With TASK, we obtain for CdSe [R-3m] a theoretical smallest direct gap of 1.809 eV. In experiments on CdSe (P63mc), the band gap is 1.73 eV (bulk).
With hybrid DFT (HSE06), we obtain for Be₂STe [Pmc2₁, #26] a theoretical smallest direct gap of 2.955 eV.
Calculations on delafossite LaCuO₂ [R3̄m, #166] (under biaxial strain of -0.8% in the (101̄0) plane) with DD-r²SCANH+SOC yield a theoretical smallest direct gap of 4.491 eV.
With revM06, we obtain for ThRhP (thorium rhodium phosphide) [F4̄3m, #216] a theoretical smallest direct gap of 3.004 eV.
Calculations on BeCd6Te7 [R3] (on the lattice of BeHg6Te7) with HSEsol yield a theoretical smallest direct gap of 1.744 eV.
Calculations on MgGe₂ZnO₄ [Pmm2, #25] with HSE06+D3(BJ) yield a theoretical smallest direct gap of 1.346 eV.
Calculations on AlGa₂N₃ (aluminum gallium nitride) [Cmc2₁, #36] (-1.5% [001] uniaxial strain) with DFT (PBEsol) yield a theoretical smallest direct gap of 2.667 eV. As measured, AlGa2N3 (alloy, P63mc) has a band gap of 4.09 eV (film, photoluminescence peak).
Calculations on CF₅NS₂ [P1̄, #2] (under biaxial strain of -1% in the (100) plane) with r²SCAN+D3(BJ) yield a theoretical smallest direct gap of 3.568 eV.
Calculations on Sn3Ge3Se5Te [P4mm] (+0.8% biaxial strain in the (001) plane) with GW (G0W0@r²SCAN) yield a theoretical smallest direct gap of 0.541 eV.
Calculations on Ca₃V₂O₈ (calcium vanadium oxide) [C2/m, #12] with hybrid DFT (HSE06) yield a theoretical smallest direct gap of 5.303 eV. When Ca3V2O8 (R3c) is measured, the optical gap is 3.5 eV (fundamental absorption boundary, optical absorption).
With TASK, we obtain for Pb₆CdS₇ (lead cadmium sulfide) [I4/mmm, #139] (under biaxial strain of +1% in the (001) plane) a theoretical smallest direct gap of 1.851 eV.
With SCAN+rVV10, we obtain for CO₂ [R3̄c, #167] a theoretical smallest direct gap of 7.282 eV.
With HSE06+D3, we obtain for HgBrI [Cmc2₁, #36] (at 2 gigapascals) a theoretical smallest direct gap of 2.869 eV and a median energy of the optical transitions of 6.606 eV. When HgBrI (alloy, Cmc21) at ambient pressure is measured, the band gap is 2.7 eV (approximate absorption edge from UV-vis diffuse reflectance).
With Hartree-Fock, we obtain for CdHg3Zn4Se8 [P3m1] (+1.6% biaxial strain in the (10-10) plane) a theoretical smallest direct gap of 6.332 eV.
Calculations on kyanite (Al₂SiO₅) with TM yield a theoretical smallest direct gap of 5.973 eV. In the lab, it shows a band gap of 9.4 eV (kyanite, 300 K, normal-incidence specular reflectance).
With r²SCANh, we obtain for K₂SnSeTe [P2₁/m, #11] (+0.75% [010] uniaxial strain) a theoretical smallest direct gap of 1.683 eV.
Calculations on C4H8N2O2Se [P-1] (at 3 GPa) with HISS yield a theoretical smallest direct gap of 3.636 eV and a hole mass (harmonic mean over directions) of 2.610 m_e.
Calculations on C10H4Br4N2 [Cc] (at 6 GPa) with HISS yield a theoretical smallest direct gap of 4.205 eV and a hole mass (harmonic mean over directions) of 1.911 m_e.
With DFT (r2SCAN), we obtain for Bi₈O₈Te₃S [P4/mmm, #123] (strained +1.5% in shear between [110] and [001]) (remark: doubtful: the gap is so narrow that the bands may be crossed or inverted) a theoretical smallest direct gap of 1.025 eV.
Calculations on RbMg₄Bi₃ intermetallic [P4/mmm, #123] with DD-RSH-CAM yield a theoretical smallest direct gap of 1.150 eV.
With hybrid DFT (HSE06), we obtain for SiO₂ [P2₁, #4] (strained +3% in shear between [100] and [010]) a theoretical smallest direct gap of 7.415 eV, a hole mass (harmonic mean over directions) of 2.117 m_e, an energy relative to the unstrained cell of 1.122 meV/atom and a shear stress of 0.764 GPa. In experiments on unstrained SiO2 (P42/mnm), the optical gap is 8.75 eV (single crystal, 290 K, optical absorption threshold).
With HSE06+D3, we obtain for W₂MoSe₆ (tungsten molybdenum selenide) [P6̄m2, #187] (under biaxial strain of -0.75% in the (0001) plane) a theoretical smallest direct gap of 1.885 eV, an energy relative to the unstrained cell of 1.871 meV/atom and a mean in-plane stress, positive in tension of -1.846 GPa.
Calculations on C₈O₄Se₂ [Pnnm, #58] with DD-RSH-CAM yield a theoretical smallest direct gap of 3.326 eV.
With HSE06@PBE, we obtain for KLiSn₄Cl₁₀ (potassium lithium tin chloride) [I422, #97] a theoretical smallest direct gap of 3.749 eV.
Calculations on In2Ga2GeO8 [C2/m] (-3% biaxial strain in the (001) plane) with HSE06@PBE yield a theoretical smallest direct gap of 3.623 eV.
Calculations on Na₂In₂S₃Te [C2, #5] (lattice parameters set to Ag₂In₂S₃Te values) with M06 yield a theoretical smallest direct gap of 3.372 eV.
Calculations on Ba₂Al₃GaO₈ (barium aluminum gallium oxide) [P3, #143] with HISS yield a theoretical smallest direct gap of 6.428 eV.
Calculations on C₁₈H₁₀Br₂N₂ [P2₁/c, #14] with PBEsol+D3(BJ) yield a theoretical smallest direct gap of 2.208 eV.
Calculations on Ca2ScBiO6 [Fm-3m] with GW (G0W0@r²SCAN) yield a theoretical smallest direct gap of 4.565 eV.
Calculations on C₁₀H₄As₂S₂ [P2₁/c, #14] with rVV10 yield a theoretical smallest direct gap of 1.359 eV.
With HSE06+D3, we obtain for C6H6N2O4S [Cc] a theoretical smallest direct gap of 3.929 eV.
With RS-DDH, we obtain for C₅₁H₃₃Cl₃O₄S₄ [P1, #1] (at 2 gigapascals) a theoretical smallest direct gap of 4.421 eV.